zeolite Li-ABW (LiAlSiO4·H2O): theory against experiment

Volume
- calculated, r²SCAN+rVV10: 10.39 Å³/atom
- calculated, DFT-r2SCAN: 10.54 Å³/atom
- calculated, the RPA on the volume (on r²SCAN's orbitals): 10.62 Å³/atom
- measured: 10.55 Å³/atom (diffraction)